Calculated properties

ThV₂O₆(SeO₃) (Pbcm) / r2SCAN / volume: 13.7 Å³/atom; vs experimental value: volume 13.62 Å³/atom (100 K, diffraction)
La8CoGa3 (P63mc) / r2SCAN / volume: 28.9 Å³/atom
V₁₂Au₃Al (Pmmm) / r2SCAN / volume: 14.4 Å³/atom
Y₆Co₂Te (Immm) / r2SCAN / volume: 26.0 Å³/atom
TaCo3B2 (P6/mmm) / r2SCAN / volume: 9.7 Å³/atom
Eu₂CuGe₄O₁₂ (P1̄) / r2SCAN+U / volume: 13.6 Å³/atom
NbMnRuZn (F-43m) / r2SCAN / volume: 14.6 Å³/atom
RaHf(PO4)2 (C2/m) / r2SCAN / volume: 15.5 Å³/atom
AuPS₂ (Cm) / r2SCAN+rVV10 / volume: 21.7 Å³/atom
Ti6Si2B (P-62m) / r2SCAN / volume: 14.6 Å³/atom; vs experimental value: volume 14.86 Å³/atom (diffraction)
CsPdRu₂O₈ (C2/m) / r2SCAN / volume: 16.9 Å³/atom
Sc5HfZn4 (P4/mmm) / r2SCAN / volume: 19.4 Å³/atom